Benchmark for beta-AgI (P63mc)

Young's modulus
- calculated, DFT (PBEsol): 18.03 GPa
- calculated, r²SCAN+D4: 12.8 GPa
- calculated, PBE0: 15.9 GPa
- calculated, LAK: 15 GPa
- calculated, DFT-LDA: 15.44 GPa
- calculated, r²SCAN0: 14.4 GPa
- calculated, r²SCAN+D3: 12.4 GPa
- calculated, DFT (PBE): 17 GPa
- calculated, r²SCAN+rVV10: 11.5 GPa
- calculated, HSE06 hybrid DFT: 15.9 GPa
- calculated, GFN1-xTB (tight binding): 26.2 GPa
- calculated, vdW-DF3-opt2: 13.7 GPa
- calculated, rVV10: 11.7 GPa
- calculated, r2SCAN meta-GGA: 14 GPa
- expt.: 12 GPa (β)

Lattice constant a
- calculated, HSE06 hybrid DFT: 4.681 Å
- calculated, MS2: 4.608 Å
- calculated, revPBE+D3: 4.566 Å
- calculated, revPBE: 4.769 Å
- calculated, DFT-LDA: 4.49 Å
- calculated, B3LYP: 4.784 Å
- calculated, AM05: 4.599 Å
- calculated, PBE0: 4.681 Å
- calculated, OFR2: 4.586 Å
- calculated, DFT (PBEsol): 4.559 Å
- calculated, r2SCAN meta-GGA: 4.651 Å
- calculated, HSEsol: 4.593 Å
- calculated, DFT (PBE): 4.685 Å
- calculated, r²SCAN0: 4.664 Å
- expt.: 4.58 Å (wurtzite, 93 K)

Volume
- calculated, HSE06 hybrid DFT: 36.27 Å³/atom
- calculated, r²SCAN0: 35.8 Å³/atom
- calculated, r2SCAN meta-GGA: 35.57 Å³/atom
- calculated, LAK: 38.25 Å³/atom
- calculated, HSEsol: 34.21 Å³/atom
- calculated, MS2: 34.56 Å³/atom
- calculated, optB88-vdW: 36.44 Å³/atom
- calculated, DFT (PBEsol): 33.52 Å³/atom
- calculated, OFR2: 34.04 Å³/atom
- calculated, DFT (PBE): 36.41 Å³/atom
- calculated, rVV10: 36.19 Å³/atom
- calculated, PBE0: 36.23 Å³/atom
- calculated, DFT-LDA: 32.24 Å³/atom
- calculated, BLYP: 39.65 Å³/atom
- expt.: 34.03 Å³/atom (diffraction)